compound; symmetry; case; theory; calculated band-gap energy [eV]; measured
rock-salt tin antimonide; Fm3̄m, No. 225; -; AM05; 0.00; SnSb (alloy, R-3m): band gap 0 eV (metallic, no gap)
LuIn₃GaN₅; R3m, No. 160; -; r2SCAN-L; 0.40; -
LaCN₂Cl; P2₁/m, No. 11; -; r2SCAN50; 7.48; -
HfSiO₄ (hafnium silicate); I4₁/amd, No. 141; (001) in-plane biaxial strain of +3%; DFT (LDA); 5.15; unstrained HfSiO4 (amorphous): band gap 6.0 eV
NbTe₂Br₂; P1̄, No. 2; (001) in-plane biaxial strain of +1.5%; r2SCAN+D3(BJ); 0.60; -
Zr3C2; P-3m1; -1.5% biaxial strain in the (11-20) plane; DFT-r2SCAN; 0.00; -
Ba2CoIn; R3m; -; r2SCAN+rVV10; 0.00; -
BaRuAs; P4/nmm, No. 129; (001) in-plane biaxial strain of +1%; DFT-r2SCAN; 0.00; -